Simulation summary

Compound, Symmetry, System, Method, Result, experiment
NaSbO3, Cmcm, +2% uniaxial strain along [010], HSE06@PBE, computed minimum vertical band gap 2.372 eV, "unstrained NaSbO3 (ilmenite, R-3): band gap = 3.6 eV"
CBrN, R3m, -, PBEsol+D3, computed minimum vertical band gap 5.731 eV, -
zirconium molybdenum oxide (ZrMo2O8), "P-3m1, No. 164", under an applied pressure of 3 GPa, r2SCAN0, computed minimum vertical band gap 5.585 eV, -
Mg3Sn4GeO8, "Pm, No. 6", under an applied pressure of 4.5 GPa, r2SCAN0, computed minimum vertical band gap 1.873 eV, -
γ-GaSe, R3m, +1.5% uniaxial strain along [11-20], HSE06+D3, computed minimum vertical band gap 1.750 eV; hole effective mass (harmonic mean over directions) 0.344 m_e, "GaSe (phase not stated): hole mass = 0.5 m_e (density-of-states, approximate value, p-type, Hall constant); unstrained GaSe (R3m): band gap = 2.1 eV (Photoluminescence)"
Zn2SiO4 phase II, -, -, DFT (LDA), computed minimum vertical band gap 2.773 eV, "Zn2SiO4 (willemite, R-3): band gap = 5.4 eV"
Sc3GaAl3P7, R3m, -, evGW0@r2SCAN, computed minimum vertical band gap 2.536 eV, -
MgZnSeTe, "R3m, No. 160", -, DFT-HSE06, computed minimum vertical band gap 1.462 eV; hole effective mass (harmonic mean over directions) 0.388 m_e, -
COSe, "R3m, No. 160", with the lattice vectors of COS, QSGW, computed minimum vertical band gap 7.972 eV, -
LiFeS2, I-42d, -, evGW@r2SCAN, computed minimum vertical band gap 3.768 eV, -
Zn4HgSeTe4, "P1, No. 1", -, r2SCAN0, computed minimum vertical band gap 2.470 eV, -
lead cadmium selenide (Pb3CdSe4), "Amm2, No. 38", under an applied pressure of 3 GPa, TASK, computed minimum vertical band gap 1.431 eV, -
C8H4As2, "P21/c, No. 14", -, rVV10, computed minimum vertical band gap 1.351 eV, -
SrCaSi4O10, "P1, No. 1", -, DFT-r2SCAN, computed minimum vertical band gap 5.931 eV, -
Cu4CdHgSn2Te8, "Amm2, No. 38", under an applied pressure of 4 GPa, DFT-HSE06, computed minimum vertical band gap 0.550 eV, -
alpha-GeSe, -, -0.75% strain applied along the [010] axis, GW (G0W0@r2SCAN), computed minimum vertical band gap 1.287 eV, "unstrained GeSe (Pnma): smallest direct gap = 1.15 eV (single crystal, room-temperature absorption)"